Relaxed structures from a DFT study of interstitial Pd in BeO (P63mc)

They can include metastable forms and reference structures, such as a clean host or a free molecule. Learned potentials proposed many of the starting structures, and made any amorphous part.

A periodic cell (Be52O52Pd, charge +1, net moment 1 μB), relaxed in r2SCAN with forces of up to 0.23 eV/Å left:
105
Lattice="6.7271 6.991 0 -2.6908 9.3213 0 4.0363 2.3303 8.741" pbc="T T T"
Be -0.001 6.209 0.002
Be -0.021 10.856 0.006
Be 1.43 13.205 0.004
Be -0.082 1.391 0.161
O -0.358 2.897 0.177
Be 1.714 4.097 0.185
Be 5.202 10.88 0.164
O -0.005 6.2 1.641
O -1.325 8.51 1.633
O 1.341 8.539 1.63
O 4.044 8.558 1.638
O -0.02 10.854 1.643
O 2.65 10.861 1.638
O 4.028 13.212 1.631
O 1.406 3.915 1.678
O 4.041 3.875 1.668
O 2.703 6.222 1.664
O 5.357 6.18 1.669
O 6.736 8.37 1.781
O 5.237 10.958 1.791
Be 6.669 10.063 1.97
Be 2.694 7.803 2.144
Be 2.715 12.401 2.149
Be 2.687 3.058 2.189
Be 4.03 5.421 2.154
Be 1.32 5.453 2.19
Be 5.355 7.743 2.208
Be 0.009 7.752 2.169
Be -1.333 10.036 2.225
Be 1.328 10.088 2.173
Be 3.987 10.101 2.233
Be 5.354 12.458 2.229
Be 4.052 14.744 2.151
O 2.666 3.056 3.802
O 1.3 5.436 3.801
O 0.017 7.76 3.824
O 2.676 7.806 3.789
O 5.36 7.78 3.819
O 1.339 10.096 3.832
O 6.718 10.097 3.792
O 2.721 12.385 3.794
O 4.069 14.742 3.784
O 4.015 5.412 3.924
O 8.085 7.733 3.859
O 4.015 10.076 3.866
O 5.37 12.447 3.863
Be 4.045 3.667 4.231
Be 2.516 6.325 4.23
Be 1.304 3.86 4.325
Be 5.507 6.272 4.275
Be 6.742 8.573 4.322
Be 5.387 10.864 4.337
Be 4.035 8.544 4.368
Be 1.335 8.564 4.364
Be -0.013 10.832 4.378
Be 2.698 10.838 4.378
Be 4.039 13.202 4.358
Be 6.691 13.209 4.375
Be 5.414 15.52 4.362
Be 3.739 5.263 5.477
O 5.651 6.355 5.835
O 3.989 3.771 5.874
O 2.579 6.228 5.872
O 1.377 8.542 6.018
O 4.057 8.526 6.019
O 9.428 8.521 6.018
O 6.779 8.602 6.001
O 2.696 10.873 6.022
O 5.379 10.874 6.01
O 8.078 10.885 5.995
O 4.017 13.218 6.011
O 6.703 13.204 6.016
O 5.461 15.529 6.014
Be 2.653 3.061 6.55
Be 2.706 7.762 6.548
Be 8.094 7.766 6.537
Be 5.465 7.855 6.487
Be 4.042 10.097 6.546
Be 6.736 10.127 6.537
Be 2.684 12.417 6.548
Be 5.364 12.419 6.543
Be 8.018 12.419 6.549
Be 4.154 14.765 6.494
Be 1.357 10.09 6.557
Be 6.769 14.751 6.552
Pd 4.521 5.706 7.311
O 6.806 5.452 8.223
O 2.705 7.723 8.205
O 5.452 7.824 8.219
O 8.081 7.751 8.207
O 9.387 10.027 8.193
O 4.034 10.086 8.192
O 6.735 10.122 8.196
O 2.653 12.434 8.205
O 5.342 12.424 8.191
O 8.001 12.436 8.186
O 6.754 14.752 8.205
O 8.081 17.074 8.205
Be 9.415 8.506 8.738
Be 6.788 8.617 8.737
Be 2.698 10.855 8.733
Be 5.373 10.876 8.724
Be 8.082 10.893 8.73
Be 6.679 13.19 8.729
Be 8.092 15.529 8.735

A periodic cell (Be52O52Pd, charge +1, net moment 1 μB), relaxed in r2SCAN with forces of up to 0.13 eV/Å left:
105
Lattice="6.7271 6.991 0 -2.6908 9.3213 0 4.0363 2.3303 8.741" pbc="T T T"
Be 0.151 1.561 0.012
Be 1.328 3.851 0.004
Be 2.546 6.141 0.002
Be 0.046 10.908 0.01
Be 5.418 10.908 0.011
Be 3.393 9.56 0.755
O 4.048 3.892 1.64
O 5.387 6.236 1.643
O 1.356 8.568 1.639
O 2.737 10.811 1.6
O 4.042 13.202 1.647
O 1.356 3.886 1.661
O 0.007 6.234 1.651
O 2.679 6.227 1.654
O -1.35 8.56 1.654
O 6.745 8.562 1.662
O 0.029 10.894 1.661
O 5.407 10.898 1.689
O 4.023 8.663 1.871
Be 2.701 3.123 2.196
Be 1.338 5.438 2.2
Be 4.039 5.456 2.176
Be -0.013 7.777 2.187
Be 5.417 7.786 2.209
Be -1.333 10.107 2.191
Be 1.32 10.1 2.214
Be 6.76 10.108 2.21
Be 2.704 12.469 2.175
Be 5.404 12.466 2.195
Be 4.042 14.772 2.188
Be 2.657 7.748 2.257
Be 4.173 10.206 2.432
O 2.699 3.119 3.838
O 1.346 5.442 3.845
O 4.039 5.455 3.817
O 0.004 7.784 3.828
O 5.387 7.774 3.844
O 8.079 7.779 3.824
O 1.361 10.109 3.83
O 2.702 12.429 3.801
O 5.393 12.455 3.834
O 4.035 14.768 3.823
O 2.681 7.764 3.87
O 4.047 10.146 3.949
O 6.73 10.112 3.856
Be 4.055 3.906 4.34
Be 1.355 3.889 4.384
Be 2.692 6.208 4.385
Be 5.383 6.22 4.369
Be 4.04 8.541 4.402
Be 6.731 8.545 4.366
Be 1.345 8.554 4.378
Be 0.001 10.879 4.359
Be 2.672 10.908 4.41
Be 5.405 10.924 4.41
Be 4.042 13.224 4.361
Be 6.736 13.227 4.368
Be 5.376 15.55 4.354
O 4.093 3.915 5.961
O 2.694 6.213 6.032
O 5.377 6.215 6.012
O 1.353 8.549 6.009
O 4.03 8.55 6.034
O 6.708 8.529 5.993
O 9.422 8.524 5.987
O 2.666 10.902 6.033
O 5.345 10.92 6.007
O 8.072 10.885 6.048
O 4.052 13.23 6.002
O 6.726 13.235 6.02
O 5.371 15.554 5.994
Be 2.834 3.069 6.486
Be 4.042 5.437 6.548
Be 8.061 7.782 6.529
Be 6.603 10.057 6.505
Be 5.378 12.453 6.528
Be 8.069 12.453 6.541
Be 4.035 14.776 6.544
Be 6.718 14.812 6.505
Be 5.363 7.749 6.555
Be 2.69 7.767 6.561
Be 1.347 10.088 6.555
Be 3.995 10.109 6.557
Be 2.728 12.454 6.562
O 6.209 9.906 8.091
O 9.951 9.898 8.07
O 4.025 5.414 8.21
O 6.735 5.453 8.207
O 5.308 7.677 8.208
O 2.696 7.761 8.213
O 8.046 7.792 8.184
O 3.906 10.098 8.202
O 2.833 12.452 8.213
O 5.415 12.453 8.199
O 8.019 12.648 8.228
O 6.69 14.874 8.166
O 8.106 17.007 8.202
Pd 8.087 10.263 8.404
Be 6.635 13.415 8.561
Be 4.007 8.546 8.732
Be 9.534 8.467 8.739
Be 2.656 10.892 8.738
Be 5.197 10.871 8.724
Be 8.099 15.524 8.737
Be 5.349 15.595 8.73

A periodic cell (Be52O52Pd, charge +3, net moment 1 μB), relaxed in r2SCAN with forces of up to 0.18 eV/Å left:
105
Lattice="6.7271 6.991 0 -2.6908 9.3213 0 4.0363 2.3303 8.741" pbc="T T T"
O 4.903 6.38 1.541
O 1.337 3.875 1.636
O 4.024 3.922 1.641
O -0.021 6.216 1.637
O 2.568 6.225 1.632
O 6.734 8.443 1.635
O 1.44 8.56 1.633
O 3.996 8.63 1.623
O -0.876 8.694 1.559
O 5.406 10.843 1.634
O 2.685 10.895 1.644
O 0.063 10.962 1.634
O 4.029 13.086 1.732
Pd 4.028 15.225 1.76
Be 1.356 10.094 2.146
Be 4.022 10.131 2.148
Be 6.757 10.069 2.143
Be 5.472 12.346 2.094
Be 2.576 12.381 2.104
Be 2.692 3.149 2.18
Be 1.303 5.426 2.175
Be 3.851 5.439 2.199
Be 0.174 7.74 2.203
Be 2.703 7.778 2.173
Be 5.248 7.878 2.193
Be -1.197 10.199 2.197
Be 4.034 13.386 3.392
O 2.721 3.137 3.834
O 1.311 5.448 3.829
O 4.012 5.448 3.827
O 0.015 7.764 3.833
O 2.686 7.781 3.831
O 5.356 7.799 3.808
O 8.103 7.795 3.816
O 1.322 10.097 3.812
O 4.032 10.13 3.823
O 6.764 10.079 3.784
O 5.309 12.444 3.841
O 4.034 14.895 3.768
O 2.773 12.446 3.863
Be 6.734 8.534 4.341
Be 2.618 10.784 4.298
Be 5.466 10.757 4.277
Be 1.363 3.907 4.357
Be 4.028 3.934 4.4
Be 2.666 6.234 4.376
Be 5.327 6.261 4.367
Be 1.348 8.545 4.371
Be 4.017 8.54 4.369
Be 0 10.914 4.364
Be 6.739 13.238 4.403
Be 5.43 15.579 4.364
Be 4.097 12.166 5.009
O 5.322 10.971 5.918
O 4.032 3.919 6.022
O 2.682 6.249 6.017
O 5.379 6.232 5.99
O 1.353 8.609 6.043
O 4.031 8.57 5.997
O 6.708 8.578 5.974
O 9.425 8.577 6.023
O 2.721 10.947 5.973
O 8.057 10.906 5.993
O 6.729 13.248 6.032
O 5.379 15.556 5.986
O 4.045 13.197 6.112
Be 2.67 3.157 6.529
Be 4.028 5.479 6.548
Be 2.693 7.792 6.549
Be 5.378 7.782 6.533
Be 8.04 7.786 6.509
Be 4.056 10.082 6.53
Be 6.749 10.112 6.524
Be 1.337 10.154 6.479
Be 8.079 12.461 6.545
Be 4.033 14.795 6.528
Be 2.632 12.517 6.628
Be 6.723 14.807 6.551
Be 5.454 12.502 6.656
O 8.006 7.778 8.134
O 4.095 10.104 8.135
O 4.033 5.447 8.197
O 6.727 5.469 8.178
O 2.68 7.798 8.211
O 5.356 7.773 8.173
O 6.728 10.119 8.157
O 9.391 10.154 8.165
O 2.699 12.474 8.207
O 5.404 12.45 8.233
O 8.067 12.469 8.188
O 6.723 14.806 8.211
O 8.079 17.178 8.383
Be 9.207 8.649 8.628
Be 4.02 3.899 8.716
Be 5.378 6.228 8.716
Be 4.046 8.554 8.708
Be 6.666 8.56 8.712
Be 5.432 10.888 8.735
Be 8.046 10.93 8.708
Be 2.896 10.967 8.658
Be 6.741 13.235 8.732
Be 9.423 13.206 8.705
Be 4.061 13.271 8.73
Be 8.069 15.515 8.7
Be 5.352 15.573 8.707

A periodic cell (Be52O52Pd, charge +3, net moment 1 μB), relaxed in r2SCAN with forces of up to 0.63 eV/Å left:
105
Lattice="6.7271 6.991 0 -2.6908 9.3213 0 4.0363 2.3303 8.741" pbc="T T T"
Be -0.051 1.578 0.017
Be 1.331 3.895 0.009
Be -0.002 6.171 0.015
Be 2.682 6.202 0.009
Be 5.363 6.221 0.005
Be 4.046 8.545 0.012
Be 5.398 10.879 0.003
Be 1.349 13.228 0.015
Be 4.044 13.215 0.011
Be 2.773 10.927 0.056
Be 1.441 8.507 0.164
Be 0.004 10.987 0.167
Be -1.469 8.488 0.27
O 1.341 3.89 1.648
O 2.682 6.219 1.645
O 5.38 6.215 1.65
O 4.032 3.894 1.675
O 0.005 6.215 1.665
O 4.038 8.543 1.672
O 1.364 8.554 1.724
O 6.723 8.554 1.669
O 0.007 10.901 1.729
O 2.708 10.89 1.729
O 5.383 10.877 1.67
O 4.03 13.215 1.68
O -1.382 8.532 1.812
Be 4.065 10.076 2.141
Be 2.68 12.469 2.143
Be 2.669 3.133 2.206
Be 1.351 5.435 2.186
Be 4.025 5.468 2.165
Be 2.693 7.747 2.202
Be -0.002 7.76 2.239
Be 5.396 7.755 2.176
Be 1.318 10.091 2.2
Be 6.744 10.098 2.173
Be 5.397 12.442 2.15
Be 3.997 14.765 2.243
Be -1.364 10.113 2.25
O 2.647 3.114 3.838
O 1.348 5.428 3.84
O 4.018 5.479 3.817
O 2.663 7.747 3.834
O 5.401 7.733 3.822
O 1.285 10.077 3.809
O 6.725 10.093 3.837
O 5.409 12.444 3.815
O -0.003 7.768 3.868
O 8.054 7.774 3.881
O 4.048 10.071 3.916
O 2.669 12.459 3.92
O 4.024 14.754 3.876
Be 2.597 10.828 4.11
Be 5.464 10.925 4.233
Be 3.86 3.996 4.283
Be 4.04 8.345 4.283
Be 4.125 13.247 4.256
Be 6.781 13.232 4.346
Be 1.32 3.888 4.388
Be 2.665 6.214 4.383
Be 5.381 6.202 4.39
Be 1.324 8.534 4.384
Be 6.721 8.536 4.387
Be -0.043 10.878 4.387
Be 5.382 15.547 4.396
Be 3.999 9.952 5.598
Be 2.537 12.477 5.598
O 2.561 10.809 5.784
O 3.968 3.916 5.948
O 4.028 8.481 5.946
O 2.702 6.217 6.032
O 5.382 6.204 6.034
O 6.705 8.549 6.035
O 9.393 8.547 6.035
O 1.345 8.557 6.035
O 5.373 10.887 5.971
O 8.042 10.88 6.042
O 4.038 13.193 5.979
O 6.82 13.258 6.005
O 5.374 15.522 6.05
Be 5.617 12.556 6.519
Be 2.663 3.1 6.566
Be 4.037 5.451 6.567
Be 2.676 7.762 6.566
Be 5.379 7.763 6.566
Be 8.053 7.768 6.57
Be 1.276 10.077 6.567
Be 6.753 10.058 6.596
Be 8.129 12.428 6.578
Be 4.021 14.814 6.6
Be 6.748 14.804 6.579
Pd 3.865 11.555 7.178
O 4.039 5.43 8.208
O 6.726 5.437 8.229
O 2.694 7.775 8.215
O 5.367 7.776 8.201
O 8.064 7.771 8.215
O 6.718 10.104 8.226
O 9.416 10.104 8.207
O 8.085 12.437 8.233
O 6.739 14.773 8.235
O 8.081 17.105 8.223
O 5.452 12.473 8.27
O 4.009 10.138 8.501
O 2.704 12.401 8.501

A periodic cell (Be52O52Pd, charge +3, net moment 1 μB), relaxed in r2SCAN with forces of up to 0.20 eV/Å left:
105
Lattice="6.7271 6.991 0 -2.6908 9.3213 0 4.0363 2.3303 8.741" pbc="T T T"
O 5.293 5.776 1.548
O 0.375 1.899 1.55
O 1.434 4.011 1.631
O 0.022 6.256 1.629
O 2.75 6.269 1.648
O -1.416 8.595 1.614
O 1.289 8.58 1.598
O 3.87 8.667 1.591
O 0.081 10.873 1.619
O 2.727 10.886 1.621
O 5.433 10.89 1.624
O 1.332 13.087 1.596
O 4.087 13.143 1.61
Pd 5.683 7.639 1.775
Be 2.572 7.844 2.017
Be 3.938 5.224 2.051
Be 2.723 12.403 2.145
Be 2.694 3.085 2.152
Be 1.36 5.505 2.167
Be -0.021 7.79 2.152
Be -1.201 10.146 2.176
Be 1.395 10.128 2.153
Be 4.071 10.177 2.166
Be 6.82 10.285 2.189
Be 5.425 12.429 2.157
Be 4.083 14.622 2.168
Be 4.063 7.002 3.281
O 2.717 3.126 3.823
O 1.354 5.451 3.825
O 4.049 5.517 3.788
O 5.387 7.704 3.843
O 0.041 7.786 3.795
O 2.798 7.751 3.785
O 8.101 7.785 3.806
O 1.388 10.107 3.81
O 4.078 10.147 3.814
O 6.76 10.122 3.825
O 5.419 12.44 3.808
O 2.709 12.458 3.804
O 4.09 14.741 3.8
Be 4.07 3.851 4.348
Be 0.041 10.881 4.339
Be 2.716 10.912 4.349
Be 5.434 15.539 4.344
Be 1.365 3.896 4.359
Be 1.331 8.587 4.351
Be 6.819 8.601 4.37
Be 5.426 10.917 4.367
Be 4.084 13.182 4.351
Be 6.731 13.224 4.356
Be 5.554 6.117 4.466
Be 2.579 6.162 4.469
Be 4.039 8.735 4.462
O 4.065 3.906 5.994
O 2.714 6.229 6.016
O 5.429 6.222 6.012
O 1.386 8.55 5.965
O 4.072 8.571 6.013
O 6.754 8.559 5.977
O 9.452 8.559 6.005
O 2.722 10.894 5.984
O 5.418 10.891 6.002
O 8.12 10.881 6.027
O 4.075 13.215 5.981
O 6.763 13.217 5.99
O 5.416 15.539 5.975
Be 2.735 3.113 6.363
Be 4.071 5.471 6.534
Be 5.422 7.792 6.548
Be 8.086 7.756 6.5
Be 1.399 10.096 6.51
Be 6.747 10.112 6.529
Be 2.751 12.436 6.516
Be 5.422 12.446 6.528
Be 4.09 14.748 6.548
Be 6.763 14.763 6.523
Be 2.715 7.791 6.551
Be 4.067 10.142 6.55
Be 8.086 12.448 6.557
O 4.084 5.505 8.141
O 8.063 7.745 8.134
O 8.112 17.068 8.147
O 6.746 5.434 8.173
O 2.732 7.78 8.174
O 5.415 7.809 8.178
O 4.05 10.121 8.179
O 6.757 10.109 8.174
O 2.749 12.441 8.151
O 5.43 12.443 8.17
O 8.12 12.445 8.178
O 6.761 14.764 8.167
O 9.514 10.077 8.46
Be 4.232 4.022 8.639
Be 9.428 8.373 8.611
Be 5.437 6.274 8.712
Be 4.06 8.572 8.714
Be 6.754 8.563 8.67
Be 2.703 10.891 8.685
Be 5.378 10.905 8.675
Be 8.04 10.935 8.689
Be 4.1 13.207 8.699
Be 6.763 13.22 8.706
Be 9.461 13.232 8.712
Be 5.397 15.487 8.673
Be 8.116 15.511 8.696

A periodic cell (Be52O52Pd), relaxed in r2SCAN:
105
Lattice="6.7271 6.991 0 -2.6908 9.3213 0 4.0363 2.3303 8.741" pbc="T T T"
Be -0.031 1.563 0.013
Be 2.65 6.187 0.008
Be 5.369 6.201 0.006
Be 4.011 8.513 0.002
Pd -0.06 6.683 0.84
O 1.383 3.812 1.625
O 4.032 3.877 1.645
O 5.303 10.805 1.63
O 0.002 10.879 1.645
O 2.679 6.178 1.669
O 5.377 6.208 1.653
O 4.007 8.503 1.658
O 6.683 8.58 1.661
O -1.415 8.69 1.674
O 1.402 8.67 1.678
O 2.7 10.904 1.65
O 4.021 13.195 1.663
Be 2.703 3.08 2.181
Be 4.045 5.423 2.179
Be 2.664 7.742 2.194
Be 5.365 7.761 2.181
Be 3.996 10.047 2.179
Be 6.7 10.136 2.181
Be -1.391 10.191 2.195
Be 1.374 10.177 2.19
Be 2.676 12.442 2.188
Be 4.043 14.76 2.19
Be 1.44 5.276 2.33
Be -0.007 8.15 2.28
Be 5.243 12.274 2.336
O -0.019 5.687 2.452
O 2.69 3.065 3.84
O 4.07 5.415 3.822
O -0.014 7.824 3.83
O 8.061 7.78 3.84
O 1.337 10.101 3.834
O 6.713 10.11 3.834
O 2.64 12.423 3.836
O 4.043 14.741 3.833
O 2.684 7.737 3.864
O 5.371 7.757 3.852
O 4 10.039 3.857
O 1.515 5.331 3.978
O 5.174 12.334 3.983
Be 6.712 13.118 4.053
Be 5.394 6.174 4.333
Be 4.018 8.512 4.346
Be 6.732 8.56 4.34
Be 1.365 3.833 4.424
Be 4.01 3.864 4.368
Be 2.743 6.164 4.395
Be 1.33 8.548 4.36
Be 5.347 10.835 4.405
Be -0.003 10.861 4.378
Be 2.665 10.878 4.355
Be 3.962 13.19 4.425
Be 5.361 15.533 4.385
O 4.008 3.867 6.022
O 2.701 6.162 6.011
O 5.387 6.151 5.968
O 1.302 8.546 5.983
O 6.758 8.534 5.978
O 9.415 8.527 6.029
O 5.397 10.846 6.021
O 2.658 10.885 5.987
O 6.724 13.194 6.004
O 5.361 15.527 6.024
O 4.027 8.508 6.122
O 8.059 10.819 6.058
O 4 13.194 6.059
Be 2.516 7.66 6.437
Be 5.539 7.652 6.419
Be 1.333 10.092 6.55
Be 4.02 10.212 6.488
Be 5.399 12.439 6.521
Be 8.031 12.392 6.521
Be 6.695 14.718 6.531
Be 2.679 3.085 6.577
Be 4.029 5.403 6.552
Be 8.089 7.753 6.563
Be 6.719 10.071 6.569
Be 2.659 12.437 6.568
Be 4.039 14.722 6.563
Be 4.037 8.248 7.734
O 2.589 7.644 8.039
O 5.467 7.634 8.026
O 4.014 10.332 8.053
O 4.021 5.428 8.199
O 6.74 5.414 8.199
O 8.066 7.761 8.21
O 6.697 10.066 8.215
O 9.404 10.082 8.222
O 8.041 12.378 8.195
O 2.649 12.473 8.209
O 5.397 12.459 8.194
O 6.728 14.764 8.199
O 8.07 17.086 8.199
Be 5.394 6.158 8.731
Be 2.646 10.938 8.726
Be 5.393 10.926 8.72
Be 9.372 13.148 8.725
Be 4.039 13.202 8.729
Be 6.729 13.214 8.725
Be 5.385 15.525 8.735
Be 8.087 15.528 8.739

A periodic cell (Be52O52Pd, charge +4), relaxed in HSE06 with forces of up to 0.24 eV/Å left:
105
Lattice="6.7271 6.991 0 -2.6908 9.3213 0 4.0363 2.3303 8.741" pbc="T T T"
Be 1.342 3.894 0.014
Be -0.009 6.203 0.014
Be 2.667 6.234 0.013
Be 1.359 8.556 0.024
Be 2.685 10.878 0.029
Be 5.353 10.893 0.014
Be 1.34 13.203 0.019
Be 3.991 8.585 0.068
Be 0.038 10.9 0.069
Be 4.02 13.16 0.063
Pd 6.717 6.996 0.668
O -0.012 6.228 1.647
O 1.338 3.875 1.672
O 4.027 3.897 1.694
O 2.697 6.222 1.651
O 1.328 8.552 1.666
O 4.037 8.552 1.7
O -0.015 10.881 1.733
O 2.684 10.881 1.69
O 5.38 10.874 1.653
O 4.026 13.22 1.698
O 5.45 6.261 1.906
O 6.723 8.46 1.907
O -1.408 8.582 1.908
Be 2.678 3.128 2.168
Be 3.987 5.443 2.19
Be 1.336 5.458 2.179
Be 0.038 7.738 2.203
Be 2.675 7.772 2.201
Be 1.359 10.088 2.203
Be 4.037 10.112 2.208
Be 6.712 10.152 2.188
Be 2.688 12.423 2.197
Be 5.393 12.426 2.202
Be 5.268 7.835 2.43
Be -1.266 10.14 2.436
Be 4.039 14.648 2.427
O 1.334 5.457 3.823
O -0.011 7.767 3.85
O 2.679 7.775 3.841
O 6.716 10.1 3.828
O 5.385 12.428 3.847
O 4.037 5.46 3.852
O 1.348 10.098 3.9
O 4.034 10.102 3.87
O 2.695 12.426 3.9
O 2.701 3.113 4.027
O 5.349 7.791 3.975
O 8.086 7.776 3.998
O 4.032 14.726 3.977
Be 4.085 3.946 4.271
Be 1.248 3.955 4.338
Be 2.714 10.86 4.297
Be 2.661 6.238 4.359
Be 5.386 6.231 4.432
Be 1.337 8.5 4.359
Be 3.994 8.545 4.421
Be 6.694 8.58 4.433
Be 0.009 10.826 4.362
Be 5.386 10.888 4.369
Be 4.083 13.186 4.416
Be 6.719 13.21 4.387
Be 5.39 15.496 4.44
Be 2.64 3.165 5.87
O 2.657 6.25 6.007
O 1.32 8.526 6.019
O 4.012 8.524 6.046
O 5.416 10.887 6.016
O 8.037 10.915 5.994
O 6.719 13.21 6.045
O 4.038 3.933 6.109
O 5.402 6.238 6.055
O 9.397 8.549 6.119
O 6.687 8.577 6.053
O 2.712 10.861 6.129
O 4.056 13.192 6.054
O 5.367 15.494 6.062
Be 1.339 10.024 6.344
Be 2.742 12.463 6.336
Be 4.021 5.662 6.5
Be 7.876 7.661 6.508
Be 4.214 10.007 6.498
Be 2.66 7.776 6.582
Be 5.364 7.78 6.596
Be 6.739 10.123 6.589
Be 5.41 12.426 6.591
Be 8.053 12.456 6.575
Be 4.03 14.739 6.601
Be 6.711 14.732 6.596
Be 3.949 4.027 7.776
Be 9.256 8.56 7.775
Be 2.816 10.804 7.821
O 4.013 5.506 8.139
O 8.016 7.748 8.145
O 4.097 10.075 8.145
O 2.657 12.428 8.146
O 8.058 17.117 8.137
O 2.66 7.794 8.227
O 5.372 7.769 8.232
O 6.747 10.116 8.231
O 9.418 10.105 8.213
O 5.363 12.434 8.246
O 8.066 12.429 8.228
O 6.722 14.771 8.247
O 6.713 5.419 8.25

A periodic cell (Be52O52Pd, charge +3, net moment 1 μB), relaxed in HSE06 with forces of up to 0.12 eV/Å left:
105
Lattice="6.7271 6.991 0 -2.6908 9.3213 0 4.0363 2.3303 8.741" pbc="T T T"
Be 1.355 3.893 0.022
Be -0.001 6.2 0.028
Be 2.672 6.229 0.018
Be 1.355 8.554 0.036
Be 3.99 8.582 0.026
Be 2.687 10.879 0.034
Be 5.359 10.889 0.02
Be 1.345 13.197 0.028
Be 0.041 10.896 0.066
Be 4.028 13.158 0.063
Pd 6.725 6.989 0.657
O 1.347 3.868 1.662
O 4.04 3.89 1.682
O 0.007 6.215 1.659
O 2.711 6.212 1.655
O 1.352 8.542 1.676
O 4.06 8.54 1.671
O -0.004 10.861 1.711
O 2.693 10.875 1.693
O 5.391 10.865 1.656
O 4.039 13.213 1.697
O 5.451 6.239 1.92
O 6.743 8.462 1.915
O -1.329 8.536 1.989
Be 2.689 3.111 2.202
Be 1.35 5.439 2.183
Be 4.02 5.433 2.198
Be 0.04 7.737 2.232
Be 2.697 7.763 2.194
Be 1.358 10.083 2.208
Be 4.049 10.1 2.198
Be 6.731 10.12 2.19
Be 2.692 12.427 2.206
Be 5.404 12.421 2.202
Be 5.3 7.814 2.411
Be -1.249 10.101 2.432
Be 4.079 14.663 2.422
O 1.348 5.443 3.825
O 2.695 7.769 3.838
O 6.726 10.1 3.833
O 5.393 12.422 3.847
O 2.7 3.11 3.895
O 4.035 5.441 3.868
O 0.027 7.742 3.887
O 1.351 10.099 3.908
O 4.041 10.094 3.864
O 2.691 12.421 3.905
O 5.356 7.784 3.969
O 8.102 7.781 4.01
O 4.04 14.719 3.985
Be 1.311 3.915 4.336
Be 4.039 3.914 4.312
Be 2.716 10.858 4.298
Be 2.671 6.226 4.358
Be 5.389 6.216 4.422
Be 1.352 8.5 4.368
Be 4.008 8.537 4.415
Be 6.709 8.574 4.42
Be 0.01 10.884 4.38
Be 5.4 10.881 4.363
Be 4.08 13.181 4.411
Be 6.737 13.193 4.393
Be 5.41 15.495 4.427
O 2.661 6.246 6.012
O 1.334 8.519 6.024
O 4.019 8.521 6.045
O 5.407 10.883 6.014
O 8.027 10.917 5.975
O 4.064 13.191 6.047
O 4.035 3.93 6.104
O 5.404 6.233 6.053
O 9.396 8.544 6.123
O 6.691 8.573 6.05
O 2.715 10.857 6.128
O 6.719 13.204 6.051
O 5.375 15.495 6.061
Be 2.593 3.183 6.351
Be 1.339 10.019 6.359
Be 2.747 12.467 6.358
Be 4.025 5.635 6.493
Be 7.902 7.672 6.495
Be 4.2 10.01 6.499
Be 2.67 7.771 6.587
Be 5.372 7.774 6.593
Be 6.726 10.121 6.577
Be 5.408 12.422 6.591
Be 8.05 12.457 6.568
Be 4.038 14.74 6.595
Be 6.716 14.731 6.593
Be 3.995 4.028 7.831
Be 9.276 8.52 7.826
Be 2.811 10.805 7.839
O 9.335 10.157 8.017
O 4.022 5.51 8.145
O 8.014 7.741 8.149
O 2.683 12.442 8.112
O 8.058 17.086 8.114
O 6.722 5.419 8.244
O 2.671 7.787 8.232
O 5.378 7.769 8.231
O 4.095 10.071 8.151
O 6.728 10.113 8.225
O 5.37 12.43 8.244
O 8.062 12.441 8.224
O 6.728 14.766 8.245

A periodic cell (Be52O52Pd, charge +2), relaxed in HSE06 with forces of up to 0.40 eV/Å left:
105
Lattice="6.7271 6.991 0 -2.6908 9.3213 0 4.0363 2.3303 8.741" pbc="T T T"
Be 0.05 6.213 0.026
Be 1.361 8.525 0.002
Be 4.063 8.472 0.026
Be 5.4 10.842 0.026
Be 2.743 10.754 0.14
Be 4.148 13.197 0.128
Be 1.29 13.209 0.213
O 1.353 3.861 1.631
O 2.709 6.189 1.634
O 5.385 6.185 1.625
O -1.33 8.535 1.641
O 6.725 8.532 1.621
O 0.021 10.873 1.624
O 0.023 6.197 1.665
O 1.353 8.524 1.654
O 4.056 8.509 1.653
O 2.711 10.799 1.745
O 5.386 10.851 1.651
O 4.094 13.202 1.728
O 4.022 3.874 1.752
Be 1.365 5.407 2.149
Be 2.71 7.748 2.148
Be -1.338 10.11 2.131
Be 2.673 3.08 2.216
Be 4.053 5.435 2.199
Be 5.399 7.74 2.168
Be 0.009 7.754 2.155
Be 1.343 10.086 2.185
Be 4.06 10.053 2.224
Be 6.73 10.078 2.171
Be 2.72 12.394 2.218
Be 5.397 12.392 2.192
Be 4.037 14.749 2.169
O 2.68 3.095 3.847
O 1.351 5.418 3.809
O 4.031 5.426 3.836
O 2.697 7.746 3.809
O 5.384 7.754 3.82
O 8.071 7.804 3.752
O 1.34 10.111 3.823
O 6.723 10.101 3.82
O 5.363 12.396 3.828
O 3.99 14.737 3.776
O 0.013 7.748 3.864
O 4.045 10.072 3.861
O 2.689 12.413 3.856
Be 2.717 6.181 4.246
Be 1.38 8.608 4.226
Be 6.678 13.128 4.225
Be 5.308 15.572 4.2
Be 5.364 6.213 4.34
Be 6.715 8.555 4.324
Be -0.013 10.867 4.338
Be 4.021 13.201 4.341
Be 1.34 3.85 4.362
Be 4.031 3.86 4.363
Be 4.058 8.535 4.362
Be 2.702 10.872 4.37
Be 5.378 10.851 4.375
O 5 15.743 5.722
Be 1.215 7.057 5.755
O 1.497 8.539 5.947
O 4.016 3.878 6.019
O 5.254 6.222 6.005
O 2.561 6.266 6.012
O 4.08 8.564 6.023
O 6.675 8.607 5.995
O 8.083 10.806 6.024
O 2.692 10.874 6.024
O 5.375 10.895 6.029
O 6.786 13.08 5.957
O 4.031 13.228 6.004
O 6.72 17.819 5.998
Be 6.572 5.457 6.46
Be 5.387 7.778 6.548
Be 7.985 7.865 6.454
Be 2.688 12.421 6.548
Be 2.706 3.053 6.553
Be 4.01 5.4 6.566
Be 1.365 10.111 6.554
Be 4.051 10.12 6.56
Be 6.696 10.098 6.56
Be 5.351 12.413 6.56
Be 2.859 7.861 6.66
Be 8.063 12.219 6.66
Pd 6.213 15.037 6.969
O 4.036 5.418 8.188
O 6.773 5.435 8.181
O 5.403 7.748 8.199
O 8.101 7.683 8.179
O 2.749 7.756 8.236
O 9.433 10.044 8.194
O 4.059 10.086 8.209
O 6.741 10.066 8.208
O 2.711 12.419 8.192
O 5.421 12.422 8.206
O 8.098 12.356 8.233
O 8.099 17.036 8.201
Be 4.044 3.854 8.729
Be 5.377 6.203 8.733
Be 6.729 8.521 8.731
Be 9.448 8.502 8.731
Be 2.714 10.866 8.733
Be 4.058 13.186 8.731
O 6.893 14.642 8.659
